YbPd5Al2 (I4/mmm): calculated and measured properties

Lattice constant a: measured: 4.087 Å (polycrystal, Guinier powder X-ray diffraction) | calculated: PBEsol 4.09 Å
Lattice constant c: measured: 14.592 Å (polycrystal, Guinier powder X-ray diffraction) | calculated: PBEsol 14.66 Å